crystal & symmetry & theory & remark & result & expt. \\
\hline
EuZn$_2$P$_2$ & P-3m1, no. 164 & rVV10 & - & volume 20.1 Å³/atom & - \\
ilmenite-type NiTiO$_3$ & - & r²SCAN & - & volume 10.0 Å³/atom & volume 10.08 Å³/atom (diffraction) \\
PbBrF & P4/nmm, no. 129 & B3LYP & it relaxed far from the starting structure; from a calculation that gave no moduli & elastic constant C11 38.6 GPa; elastic constant C12 11.0 GPa; elastic constant C13 0.4 GPa; elastic constant C33 0.6 GPa; elastic constant C44 0.0 GPa; elastic constant C66 13.0 GPa & - \\
Ba$_2$GdInSe$_5$ & Cmc2$_1$, no. 36 & GGA-PBE & - & lattice constant a 4.323 Å; lattice constant b 19.191 Å; lattice constant c 13.457 Å & a = 4.269, b = 18.79, c = 13.269 Å (153 K, diffraction, on the paper's own axes) \\